Simulation summary

When ReRb3O5 [P2_1] is calculated with r2SCAN0, the calculated least direct gap is 5.39 eV, the density is 4.46 g/cm³ and the energy above competing phases is 36 meV/atom. When Cd3MgSb8 [C222] is calculated with r2SCAN+rVV10, the volume is 31.3 Å³ per atom. We ran r2SCAN+rVV10 on W2Sc2Sr2BaKO12 [P-4m2] and found that its plasma frequency along a is 2.43 eV, its plasma frequency along b is 2.43 eV, its plasma frequency along c is 2.45 eV and its highest plasma frequency of any direction is 2.45 eV. When W5NbB3 [Ima2] is calculated with r2SCAN+rVV10, the shear modulus is 182 GPa and the Young's modulus is 460 GPa. When zirconium nickel tin half-Heusler (temperature: 300) is calculated with r2SCAN+rVV10, the lattice thermal conductivity along c at 300 K by the Boltzmann equation in r2SCAN is 18.72 W/(m K) and the rise in the lattice thermal conductivity in r2SCAN with dispersion forces at 300 K with one isotope of each element is 11.7 %. In experiments on it, the thermal conductivity is 11.4 W/(m K) (295 K, quoted from Shen et al.). We ran self-consistent phonons (a learned potential corrected by r2SCAN+rVV10, on DFT's structure as the potential relaxed it when warm) on GaHgGeSi4As3 [P1] (temperature: 300) and found that its lowest static frequency in the superlattice at 300 K by SCPH in a potential corrected to r2SCAN is 36 cm⁻¹, its static frequency of the softest mode that doubles the cell at 300 K by SCPH in a potential corrected to r2SCAN is 39 cm⁻¹, its static frequency of the lowest optical mode at Γ at 300 K by SCPH in a potential corrected to r2SCAN is 57 cm⁻¹, its static frequency of the lowest optical mode at Γ, if it's polar, at 300 K by SCPH in a potential corrected to r2SCAN is 57 cm⁻¹, its anharmonicity σ at 300 K by SCPH in a potential corrected to r2SCAN+rVV10 is 0.19 and its volume at 300 K by SCPH in a potential corrected to r2SCAN is 22.38 Å³ per atom. When Zr4ScN4H [I4/m] is calculated with a learned potential, on a structure that the potential relaxed and DFT didn't, the volume by a learned potential, on a structure that it relaxed and DFT didn't is 11.77 Å³ per atom, the formation energy by a learned potential, on a structure that it relaxed and DFT didn't is -1.611 eV per atom and the energy above rivals by a learned potential, on a structure that it relaxed and DFT didn't is 91 meV per atom. When TiGe2N4 [R-3m] is calculated with HSE06+D3, the net magnetic moment is 0.00 μB per atom. We ran r2SCAN+rVV10 on WB2S4(01-18) [R3m] (remark: may be polar) and found that its surface energy is 1.01 J/m². When Al6ZnMn2Sb6Te3 [R3] is calculated with r2SCAN+rVV10, the largest atomic moment is 4.32 μB, the magnetisation is 0.00 T and the lead of parallel spins over the best other order is -48.4 meV per magnetic atom. When BaLaOF3 [P4/nmm] is calculated with hybrid DFT (HSE06), the calculated least direct gap is 6.21 eV. We ran r2SCAN+rVV10 with independent particles and HSE06's gap, at long wavelengths on NbO2Br (niobium dioxide bromide) [Pnma] and found that its long-wave birefringence by independent particles is 0.072 and its long-wave refractive index by independent particles is 2.30. When MgSc2S4 (magnesium scandium sulfide) [Fd-3m] is calculated with r2SCAN+rVV10, the formation energy is -2.07 eV per atom. When 27R-SiC [R3m] is calculated with hybrid DFT (HSE06), the calculated band gap is 2.92 eV. As measured, SiC (6H, P63mc) has a band gap of 3.0 eV (298 K). When Re2WB [Cmcm] is calculated with DFT (r2SCAN), the shear modulus is 193 GPa and the Young's modulus is 494 GPa. We ran hybrid DFT (HSE06) on Na2CaCrRe2B6P12 [Cm] and found that its net magnetic moment is 0.00 μB per atom. We ran phonons alone in r2SCAN, at 300 K on ScCo2Si2 [I4/mmm] (spin-orbit: if heavy) and found that its phonon-limited resistivity at 300 K in r2SCAN, with any correction for spin-orbit coupling is 13.79 μΩ cm and its mean free path of electrons at 300 K in r2SCAN, with any correction for spin-orbit coupling is 11.1 nm. We ran DFT (r2SCAN) on BiSnRb [I-42d] and found that its formation energy is -0.35 eV per atom. When γ-MoBi2O6 is calculated with hybrid DFT (HSE06), the calculated least direct gap is 3.25 eV. We ran Slack's formula on r2SCAN+rVV10's elastic constants on Sn2In6Cd2AsP9 [P2] and found that its lattice thermal conductivity at 300 K by Slack's formula is 2.4 W/(m K). We ran DFT (r2SCAN) on Zn2I3Br3(11-1) [C2] and found that its surface energy is 0.13 J/m². When GaMgY [P6_3/mmc] is calculated with DFT (r2SCAN), the formation energy is -0.46 eV per atom. When Zr14Al3Ca2N19 [R3m] is calculated with DFT (r2SCAN), the net magnetic moment is 0.00 μB per atom. When VNiAgO4(110) [Pnma] is calculated with r2SCAN+U, the surface energy is 0.71 J/m². We ran r2SCAN+rVV10 on MgPb4SeS4 [I4/m] and found that its lowest optical vibration at Γ is 45 cm⁻¹, its highest vibration at Γ, with the longitudinal shift is 276 cm⁻¹ and its mean frequency of the polar vibrations is 59 cm⁻¹. We ran DFT (r2SCAN) on TiNb5GeSb [Pmm2] and found that its bulk modulus is 170 GPa. When OsRuReB6(103) [Pmn2_1] is calculated with DFT (r2SCAN), the surface energy is 2.41 J/m². When CuLa3O6(001) [P2/m] is calculated with r2SCAN+U+rVV10, the surface energy is 1.19 J/m². We ran DFT (r2SCAN) on V3Ta3C [P4/mmm] and found that its shear modulus is 49 GPa and its Young's modulus is 135 GPa. We ran DFT (PBEsol) on AcNiGe3 [I4mm] and found that its formation energy is -0.65 eV per atom. We ran r2SCAN+U on ScFeMgO4 [R3m] (gap: HSE06, wavelength: 193, thickness: 500) and found that its calculated Kane energy of the transition across the least direct gap is 0.04 eV. When W4YC4 [I4/m] is calculated with DFT (r2SCAN), the net magnetic moment is 0.00 μB per atom.